Within DFT (r2SCAN), rhombohedral Hg2BiSbO6 (R-3, No. 148) is found to have a calculated band gap Eg of 1.64 eV. tetragonal LaLuSb2 (P4/mmm, No. 123) was studied in DFT-PBEsol, where its calculated band gap Eg equals 0.00 eV. Within DD-PBE0, tetragonal CaMgPF (P4/nmm, No. 129) is found to have a calculated band gap Eg of 2.52 eV. tetragonal ordered Mg0.5Cd0.5CoNiIn (P-4m2, No. 115) (pressure: 8 GPa) was studied in hybrid DFT (HSE06), where its calculated band gap Eg equals 0.00 eV. wolframite-type nickel molybdate ((001) plane strained biaxially by -2%) was studied in GW (G₀W₀@r²SCAN), where its calculated band gap Eg equals 2.40 eV. As measured, unstrained NiMoO4 (P2/c) has a band gap of 1.7 eV (polycrystal, 295 K, optical reflectance edge). Within PBEsol+D3(BJ), trigonal ordered In0.5Al0.5S0.25Te0.75 (P3m1, No. 156) is found to have a calculated band gap Eg of 0.51 eV. tetragonal ordered Cd0.25Zn0.75Se (I-42m, No. 121) was studied in hybrid DFT (HSE06), where its calculated band gap Eg equals 2.06 eV. Experimentally, Cd0.25Zn0.75Se (alloy, F-43m) has a band gap of 2.46 eV (film, 15 K, photoluminescence). monoclinic ordered Li2Sn0.5Si0.5S3 (Cm, No. 8) was studied in DFT-PBEsol, where its calculated band gap Eg equals 1.44 eV.